Computed values

When BaMg5P4 (space group P-3m1) is calculated with DFT (LDA), the orientationally averaged effective hole mass (harmonic average) is 0.279 m_0.

When NiGaAl (space group F-43m) is calculated with DFT (PBEsol), the density of states within about 0.2 eV of the Fermi energy is 0.417 states/eV per atom, the mean carrier speed at the Fermi energy is 9.305 10⁵ m/s, the arithmetic mean of the Voigt and Reuss shear moduli is 49.03 GPa, the Young's modulus (Voigt–Reuss–Hill average) is 129.8 GPa, the single-crystal elastic constant C11 is 183.5 GPa and the single-crystal elastic constant C12 is 92.47 GPa.

We ran PET-OMAD-S (machine-learned potential) on HgSn4SeTe4 (space group I4mm) (keeping the PbSn4SeTe4 lattice) (remark: without LO-TO splitting) and found that its highest phonon wavenumber at q = 0 (without LO–TO splitting) is 118 cm^-1.

We ran DFT (LDA) on CuBC4N4 (copper(I) tetracyanoborate) (space group P-43m) ((111) biaxial strain, ε = +1.2%) and found that its volume per atom is 15.0 Å³/atom.

We ran vdW-DF3-opt1 on Ba2BiSbO5 (space group P2_1) and found that its electron effective mass m* is 0.59 m_0.

We ran DFT (LDA) on ordered AlP0.8Sb0.2 (space group I-4) (remark: doubtful: it includes the strain energy of another functional's geometry) and found that its formation energy from the elements is -0.52 eV atom⁻¹.

When Na2GeMoN4 (space group I-4) (+1.6% strain applied along the [001] axis) is calculated with M06, the computed energy band gap is 3.71 eV.

When ordered W0.5Mo0.5Rh (space group Cmmm) is calculated with MS2, the volume per atom is 14.5 Å³/atom.

We ran hybrid DFT (HSE06) on ordered Ga0.8In0.2N (space group Immm) and found that its volume per atom is 10.0 Å³/atom.

When Na2AuCuTe2 (space group P-6m2) is calculated with MACE-MPA-0 (machine-learned potential), the single-crystal elastic constant C44 is 5.18 GPa, the ν_H is 0.344, the longitudinal wave speed c_L in a polycrystal is 2.974 km/s, the polycrystalline transverse sound velocity is 1.449 km/s and the Debye temperature (elastic) is 161.8 K.

When MgZn2S3 (space group P63mc) (on the lattice of CdZn2S3) is calculated with DD-PBE0, the computed energy band gap is 3.75 eV.

When ZnCd2STe2 (space group P3m1) is calculated with PBEsol+SOC, the lowest zone-center optical phonon frequency (negative if imaginary) is 25.25 cm^-1.

When HfRhCuSi2 (space group F222) is calculated with DFT (r2SCAN), the volume per atom is 14.5 Å³/atom.

When ordered Sn0.25Ge0.375Si0.375 (space group Amm2) is calculated with DFT (PBEsol), the Debye temperature (elastic) is 344.9 K.

We ran rVV10 on VZr2Se2S4 (space group C2/m) and found that its formation energy from the elements is -1.28 eV atom⁻¹.

When BaB2HfO6 (space group R-3) (+1% strain applied along the [11-20] axis) is calculated with MACE-MPA-0+D3(BJ) (machine-learned potential), the strain energy per atom is 0.690 meV/atom and the uniaxial normal stress (compression negative) is 1.696 GPa.

When IrRhZnSi (space group F-43m) is calculated with hybrid DFT (HSE06), the density of states within about 0.2 eV of the Fermi energy is 0.291 states/eV per atom, the mean carrier speed at the Fermi energy is 5.359 10⁵ m/s, the arithmetic mean of the Voigt and Reuss shear moduli is 63.44 GPa, the Young's modulus (Voigt–Reuss–Hill average) is 175.6 GPa, the single-crystal elastic constant C11 is 323.2 GPa and the single-crystal elastic constant C12 is 217.6 GPa.

When Rb2InBr5 (space group P4/mmm) is calculated with optB88-vdW (remark: doubtful), the orientationally averaged effective hole mass (harmonic average) is 1.098 m_0.

We ran DFT (LDA) on ordered Mg0.75Hg0.25S (space group P-43m) (-1.5% strain applied along the [001] axis) and found that its volume per atom is 22.4 Å³/atom.

When Ti2MoAl5 (space group Pmmm) is calculated with MS-PBEl, the formation energy from the elements is -0.35 eV atom⁻¹.

When LaYSc2Au4Al4 (space group C2/m) (keeping the LaYSc2Au4Ga4 lattice) is calculated with DFT (r2SCAN), the lowest zone-center optical phonon frequency (negative if imaginary) is 62.46 cm^-1.

We ran vdW-DF2 on ordered GeS0.4Se0.6 (space group I4/mmm) and found that its lowest zone-center optical phonon frequency (negative if imaginary) is -140.6 cm^-1.

When BeHg2ZnS4 (space group P3m1) is calculated with DFT (PBEsol), the lowest zone-center optical phonon frequency (negative if imaginary) is 18.24 cm^-1.

When La2LiZnSi2 (space group P-6m2) (keeping the La2CuZnSi2 lattice) is calculated with DFT (PBEsol), the room-temperature resistivity is 125.5 μΩ cm.

We ran DFT (r2SCAN) on MgTaNi2 (space group Fm-3m) and found that its formation energy from the elements is -0.15 eV atom⁻¹.

When La2ScAg3 (space group P4/mmm) is calculated with mBEEF, the volume per atom is 24.8 Å³/atom.

When HfFeGa5 (space group P4/mmm) (-2.4% strain applied along the [100] axis) is calculated with DFT (r2SCAN), the density of states within about 0.2 eV of the Fermi energy is 0.320 states/eV per atom, the strain energy per atom is 5.835 meV/atom and the uniaxial normal stress (compression negative) is -5.020 GPa.

When Nb2FePtSn2 (space group I-42d) (-3% biaxial strain in the (100) plane) is calculated with DFT (r2SCAN), the computed minimum direct band gap is 0.756 eV.

We ran r2SCAN+D3(BJ) on AuAlSSe (space group Pm) (keeping the InAlSSe lattice) and found that its density of states within about 0.2 eV of the Fermi energy is 0.464 states/eV per atom.

When CsRbPdF4 (space group Pmmm) is calculated with N12 (remark: without LO-TO splitting), the highest phonon wavenumber at q = 0 (without LO–TO splitting) is 512 cm^-1.

We ran SevenNet-0 (machine-learned potential) on c-boron phosphide (under +3% shear between [110] and [001]) (remark: without LO-TO splitting) and found that its highest phonon wavenumber at q = 0 (without LO–TO splitting) is 581 cm^-1. In the lab, unstrained BP (zinc blende, F-43m) shows a highest zone-centre phonon of 794 cm⁻¹ (300 K, Raman scattering).

We ran hybrid DFT (HSE06) on ordered Hf0.5Ti0.5Pd2Al (space group P-6m2) and found that its density of states within about 0.2 eV of the Fermi energy is 0.457 states/eV per atom.